{"formula": "(111)-oriented L12 CoPt3 surface", "case": "d_slab = 4.4 Å", "xc": "r²SCAN", "largest spin moment on one atom [μB]": 2.378}
{"formula": "Mg3Sc4Rh", "sg": "P4/mmm", "case": "(110) surface, 6.9 Å film", "xc": "r²SCAN", "remark": "doubtful", "largest spin moment on one atom [μB]": 0.288}
{"formula": "Cs2KNiF6", "sg": "Fm-3m", "case": "(110) surface, 9.4 Å film", "xc": "GGA-PBEsol", "remark": "doubtful: the cell isn't fully relaxed", "largest spin moment on one atom [μB]": 0.988}
{"formula": "Co2Se3", "case": "(0001) film, thickness ~10 Å, Fe replacing the outermost Co atoms", "xc": "HSE", "remark": "doubtful: a label or description may not fit the structure that was computed", "largest spin moment on one atom [μB]": 1.361}
{"formula": "Rb2MnHgCl6", "sg": "Fm-3m", "xc": "DFT-LDA", "remark": "not the ground state", "largest spin moment on one atom [μB]": 4.468}
{"formula": "PuOCl", "sg": "P4/nmm", "case": "(100) surface, 3.9 Å film", "xc": "r²SCAN", "largest spin moment on one atom [μB]": 4.988}
{"formula": "K2MnI5", "sg": "I4mm", "xc": "HSE", "largest spin moment on one atom [μB]": 4.332}
{"formula": "H4MnPO5F", "sg": "P-1", "xc": "TASK", "largest spin moment on one atom [μB]": 4.681}
{"formula": "Mg2NiO3", "sg": "P-3m1", "xc": "GGA-PBEsol", "largest spin moment on one atom [μB]": 1.554}
{"formula": "SrBi2S4", "sg": "Cmcm", "case": "As substituting for S (next to 4 Bi), 1 in 16", "xc": "TM", "remark": "doubtful: differences from other cells or methods may come from unequal k-meshes, smearings or other settings", "largest spin moment on one atom [μB]": 0.326}
{"formula": "SrFeO2Cl", "sg": "C2/m", "case": "(110) surface, 10.8 Å film", "xc": "r²SCAN+rVV10", "remark": "not the ground state", "largest spin moment on one atom [μB]": 3.915}
{"formula": "Ni2SiO4", "sg": "Fd-3m", "xc": "DFT-LDA", "largest spin moment on one atom [μB]": 1.522, "observed": "Ni2SiO4 (Pnma): ordered moment = 2.03 μB (for Ni, 2 K, neutron powder diffraction)"}
{"formula": "alpha-TeVO4", "sg": "P21/c", "case": "(001) surface, 12.1 Å film", "xc": "r²SCAN+rVV10", "largest spin moment on one atom [μB]": 0.844}
{"formula": "wurtzite SiC", "case": "W(Si) defect, 1 of 36 replaced", "xc": "r²SCAN", "remark": "doubtful", "largest spin moment on one atom [μB]": 0.898}
{"formula": "CaMnCl6", "sg": "C2", "case": "sheet, 1-layer", "xc": "r²SCAN+rVV10", "largest spin moment on one atom [μB]": 2.997}
{"formula": "MnNiS2O8", "sg": "P-3m1", "xc": "GGA-PBEsol", "largest spin moment on one atom [μB]": 4.461}
{"formula": "(001)-oriented trirutile NiTa2O6 surface", "case": "d_slab = 9.0 Å", "xc": "r²SCAN", "largest spin moment on one atom [μB]": 1.689}
{"formula": "ScVO3", "sg": "R-3", "case": "(11-20) surface, 10.3 Å film", "xc": "r²SCAN", "largest spin moment on one atom [μB]": 1.839}
{"formula": "(100)-oriented Li2EuGeS4 surface", "sg": "I-42m", "case": "d_slab = 16.2 Å", "xc": "HSE", "largest spin moment on one atom [μB]": 6.941}
{"formula": "MoGe2O6", "sg": "C2/c", "case": "(001) surface, 5.3 Å film", "xc": "r²SCAN", "largest spin moment on one atom [μB]": 0.000}
{"formula": "ilmenite NiTiO3", "sg": "R-3", "xc": "BEEF-vdW", "largest spin moment on one atom [μB]": 1.532, "observed": "ordered moment = 2.25 μB (powder, for Ni, neutron diffraction)"}
{"formula": "ZnMn2SnO6", "sg": "R3", "xc": "r²SCAN", "largest spin moment on one atom [μB]": 4.075}
{"formula": "glaserite-type Rb3NaRu2O8", "xc": "r²SCAN", "largest spin moment on one atom [μB]": 1.103}
{"formula": "Ra2LuSbO6", "sg": "Fm-3m", "case": "Lu(i)^{0} defect, supercell size: 30 atoms", "xc": "GGA-PBEsol", "largest spin moment on one atom [μB]": 0.072}
{"formula": "BaCoS2O8", "sg": "C2/m", "xc": "GGA-PBEsol", "largest spin moment on one atom [μB]": 2.597}
{"formula": "MnCrF5", "sg": "C2/c", "xc": "GGA-PBEsol", "largest spin moment on one atom [μB]": 4.199}
{"formula": "Cs2MnSnTe4", "sg": "Fddd", "xc": "GGA-PBEsol", "largest spin moment on one atom [μB]": 4.236}
{"formula": "K5CoSeO2", "sg": "P4/mmm", "xc": "GGA-PBEsol", "largest spin moment on one atom [μB]": 1.644}
{"formula": "Sr2SbBr", "sg": "R-3m", "case": "Vac(Sb)^{0} defect, supercell size: 28 atoms", "xc": "TASK", "largest spin moment on one atom [μB]": 0.018}
{"formula": "CsKUBr6", "sg": "F-43m", "xc": "PBEsol+U", "largest spin moment on one atom [μB]": 2.118}
{"formula": "Mn2SbVO6", "sg": "P21/c", "xc": "HSE", "remark": "not the ground state", "largest spin moment on one atom [μB]": 4.408}
{"formula": "SrCuCo2F8", "sg": "Cmmm", "xc": "PBEsol+U", "largest spin moment on one atom [μB]": 2.793}